Calculated properties

Crystal  Symmetry  System  experiment  Theory  Calculated band gap [eV]
EuBi2O4I  P4/mmm, tetragonal  -  -  DFT-PBEsol  0.00
B6N5P  Pmm2  -  -  DFT-r2SCAN  0.66
Na2MnSnI6  R3, rhombohedral  -  -  B1WC  2.62
CdZnSe2  I-42d  -  CdZnSe2 (alloy, F-43m): band gap 2.1 eV (experimental value quoted from Adachi's 2009 compilation)  M06  2.38
HgSbO2F  P21/m, monoclinic  keeping the CdSbO2F lattice  -  DFT-HSE06  1.95
IrGa2  Immm, orthorhombic  keeping the IrAl2 lattice  -  DFT-HSE06  0.00
Sn2SiGe3  Cm, monoclinic  -  -  DFT-PBEsol  0.00
Ca4BiTe2I  I4/mmm, tetragonal  -  -  DFT-PBEsol  0.88
Heusler Co2FeSn  Fm-3m, cubic  -  -  SCAN  0.00
LuAlTa2O8  Imm2  on the lattice of ScAlTa2O8  -  DFT-r2SCAN  3.29
krypton  Pm-3n, cubic  -  Kr (solid): band gap 11.6 eV (between occupied and unoccupied single-particle bands)  HSE06+D3  8.45
IrSeF  R3m, rhombohedral  -  -  DD-r2SCANH+SOC  2.06
Sc6CuAuIn4  I4/mmm, tetragonal  -  -  WC  0.00
ordered Sn0.25Si0.75  P-3m1, trigonal  -  -  DFT-HSE06  0.44
TaTiPd2Cu2Al2  P-4m2, tetragonal  -  -  DFT-PBEsol  0.00
TiMo3B4  Pmm2, orthorhombic  -  -  DFT-HSE06  0.00